DFT results

Crystal  Symmetry  System  Theory  Remark  Result  experiment
rhombohedral N₃SY₄ (011̄8) surface  R3̄m  -  r²SCAN+rVV10  -  workfunction 1.91 eV  -
Sb(BO3)(TeO3)  P-1  -  r²SCAN+rVV10  -  ρ 5.11 g/cc; energy relative to competing phases 47 meV/atom; cohesive energy 4.84 eV/atom  -
rhombohedral B₂GaLaO₆  R3̄  -  r2SCAN  -  bulk elastic modulus 160 GPa  -
cubic AuRb  Pm3̄m  -  G0W0 with the Wannier-Mott model (from r²SCAN)  -  lowest direct exciton energy (G0W0+BSE) 3.05 eV  -
cubic F₆GaNa₃  Ia3̄  -  HSE06  with a line 98% as strong at 262 cm⁻¹  strongest IR-active phonon frequency from the HSE06 hybrid functional 466 cm⁻¹  -
rhombohedral ordered Sr₂Hg₀.₅Cd₀.₅Sn  R3̄m  -  r2SCAN  -  shear elastic modulus 25 GPa; elastic modulus (E) 60 GPa  -
rhombohedral GeSe  R3̄m  -  HSE06  -  computed bandgap energy 0.18 eV  GeSe (orthorhombic, Pnma): band gap 1.14 eV (single crystal)
trigonal O₁₃Si₂W₃  P31m  -  r²SCAN+U  -  bulk elastic modulus 77 GPa  -
tetragonal Cs₂Cu₃O₃Tl  I4̄  -  r²SCAN+U  -  magnetic moment 0.00 μB per atom  -
tetragonal CdIn₂P₄Sn  I4̄  -  HSE06+D3  -  volume 24.6 Å3/atom  -
trigonal CHf₂N₄  P3̄m1  -  DD-r²SCANH with spin-orbit coupling  -  difference between the lowest direct and fundamental band gaps (E_dir − Eg) in DD-r2SCANH 0.32 eV  -
CsK2P  P63mc  (0001) surface  r²SCAN+rVV10  -  surface energy per unit area 0.22 J m⁻²  -